Simulation summary

MACE-MPA-0 (machine-learned potential) predicts that CSi2 in P-3m1, No. 164 (uniaxial strain ε = -0.75% along [11-20]) has a volume of 12.6 Å3/atom.

GW (G0W0 from PBE) predicts that NbTaO5 in Pm, No. 6 has a calculated smallest direct gap of 4.178 eV.

PBEsol gives Bi2Zn3 in Pn-3m, No. 224 (under 3 GPa pressure) an a-axis length of 6.317 Å, a ρ_calc of 8.092 g/cm3, an average nearest-neighbour interatomic distance of 2.735 Å, a d_min(Zn–first shell) of 2.735 Å, a maximum first-shell bond length around zinc of 2.735 Å and a volumetric strain of -5.709 %.

PBEsol gives hexagonal La2O3 in P-3m1 (+0.75% uniaxial strain along [1-100]) an average lateral strain of -0.314 %.

RPBE gives rock-salt VN in Fm-3m, No. 225 (fixed VC cell) a density of states at the Fermi energy of 0.986 states/eV per atom and an average band velocity magnitude at EF of 4.031 10⁵ m/s.

PET-OMat-S (machine-learned potential) predicts that Ge2NPO in Cc, No. 9 has a volume of 17.1 Å3/atom.

r2SCAN predicts that Sn2Cu3Ag3 in Pm, No. 6 has a d_min(Sn–first shell) of 2.697 Å and a maximum first-shell bond length around tin of 3.098 Å.

PBE+U predicts that Eu3Sb2As2 in Fdd2 has a volume of 31.2 Å3/atom.

RPBE gives AlInPAs in P3m1, No. 156 (biaxially strained by +1% in the (0001) plane) a frequency of the lowest Γ-point optical mode (negative values denote imaginary frequencies) of 63.05 cm^-1.

PET-OMat-S (machine-learned potential) predicts that Ni3CoFe2Mn2 in P4mm, No. 99 (biaxially strained by -1.5% in the (001) plane) has an E_strain of 2.290 meV/atom and a half-trace of the in-plane stress tensor (compression negative) of -1.976 GPa.

PBEsol gives TaNbV2O10 in P4 (+0.8% uniaxial strain along [001]) an E_strain of 0.211 meV/atom and a uniaxial tensile stress (negative in compression) of 0.898 GPa.

LAK predicts that NiCo2Cu in P4/mmm, No. 123 has a density of states N(E) averaged over approximately EF ± 0.2 eV of 0.789 states/eV per atom, an average band velocity magnitude at EF of 3.143 10⁵ m/s, a spin polarisation in the vicinity of the Fermi level of -72.30 % and a largest local magnetic moment (spin contribution) of 1.992 μ_B.

PBE+D3(BJ) predicts that γ-Si3N4 (biaxially strained by -0.8% in the (001) plane) has a calculated VBM–CBM gap of 3.32 eV. Experimentally, unstrained Si3N4 (c (cubic), Fd-3m) has a band gap of 4.8 eV.

HSE06@PBE predicts that a sheet of GeAsSe (+2% uniaxial strain in its plane, at right angles to a shortest lattice vector) has an ionisation energy of 6.17 eV.

MACE-MPA-0+D3(BJ) (machine-learned potential) gives BaPbSn2O6 in Cm (remark: without LO-TO splitting) a highest optical phonon frequency at Γ of 663 cm^-1.

PBEsol predicts that Zn2BTaAs4 in I-4 (remark: doubtful: the gap is so narrow that the bands may be crossed or inverted) has a calculated VBM–CBM gap of 0.07 eV.

MACE-MPA-0 (machine-learned potential) predicts that SiO2 in I4/mmm, No. 139 (biaxially strained by +1% in the (001) plane) has a volume of 18.0 Å3/atom. Measurements on unstrained SiO2 (P3221) find a volume of 12.56 Å³/atom (diffraction).

LDA gives rock-salt InAs a density of states N(E) averaged over approximately EF ± 0.2 eV of 0.551 states/eV per atom, an average band velocity magnitude at EF of 8.730 10⁵ m/s, a Voigt–Reuss–Hill shear modulus of 31.64 GPa, a Young's modulus (Voigt–Reuss–Hill average) of 83.33 GPa, an elastic modulus C11 of 159.2 GPa and an elastic modulus C12 of 34.10 GPa. Experiment gives InAs (F-43m) a shear modulus of 28 GPa and a Young's modulus of 74 GPa.

AM05 gives ReSnTe4 in P-6m2, No. 187 a density of states N(E) averaged over approximately EF ± 0.2 eV of 0.728 states/eV per atom.

PBEsol predicts that CeBaNaAsO6 in F-43m, No. 216 (biaxially strained by -4.5% in the (001) plane) has a ρ_calc of 6.204 g/cm3, an average nearest-neighbour interatomic distance of 2.033 Å, a d_min(Ba–first shell) of 2.752 Å, a maximum first-shell bond length around barium of 2.859 Å and a strain component in the direction normal to (001) of 2.955 %.

PBEsol gives chalcopyrite SnCdSb2 (biaxially strained by -1.5% in the (001) plane) an E_strain of 2.906 meV/atom and a half-trace of the in-plane stress tensor (compression negative) of -0.825 GPa.

PBE predicts that Sn3PdCoHo in Pbcm, No. 57 has an a-axis length of 13.15 Å, a b of 6.327 Å and a cell parameter along the c axis of 6.066 Å.

PBE+D3(BJ) gives ScSbSe2Te in R3m, No. 160 a volume of 26.6 Å3/atom.

rigid-ion Morse (force field) gives MgCu2ZrO4 in P-6m2 a frequency of the lowest Γ-point optical mode (negative values denote imaginary frequencies) of 78.76 cm^-1.

SevenNet-l3i5 (machine-learned potential) gives NiFeMn2 in P4/mmm, No. 123 (remark: doubtful: it relaxed to a cell whose proportions differ from the given one's by over 8%) a bulk modulus B of 154 GPa.

PBEsol gives ThSbTe in P4/nmm, No. 129 (biaxially strained by +0.5% in the (001) plane) a density of states N(E) averaged over approximately EF ± 0.2 eV of 0.481 states/eV per atom, an E_strain of 0.682 meV/atom and a half-trace of the in-plane stress tensor (compression negative) of 0.720 GPa.

r2SCAN+D3(BJ) gives monoclinic Se in P21/c, No. 14 an a-axis length of 9.286 Å, a b of 8.122 Å, a cell parameter along the c axis of 12.94 Å, a ρ_calc of 4.304 g/cm3, an average nearest-neighbour interatomic distance of 2.338 Å and a ∠(a, c) of the conventional cell of 92.33 degrees. When Se (P21/c) is measured, a = 9.2, b = 8, c = 12.735 Å (single crystal, 150 K, single-crystal X-ray diffraction, on the paper's own axes) and the density is 4.8 g/cm³ (β).

HSE06@PBE predicts that NbLiO3 in C2/m, No. 12 has a calculated smallest direct gap of 5.701 eV. In the lab, NbLiO3 (R3c) shows a smallest direct gap of 3.9 eV (single crystal, 298 K, direct transition).

LDA gives ordered GaP0.5As0.5 in Cm, No. 8 (biaxially strained by -2% in the (100) plane) an average electron effective mass of 0.35 m₀.

PBE+D3(BJ) gives AlGaAsSb in R3m, No. 160 (+1.5% [1-100]/[11-20] shear strain) a calculated smallest direct gap of 0.303 eV.

PBE gives CoFeBaAs2 in I-4m2, No. 119 (biaxially strained by +2% in the (001) plane) a volume of 20.2 Å3/atom.

PBEsol gives LiAgClBr in P4/mmm an enthalpy of formation of -1.06 eV per atom.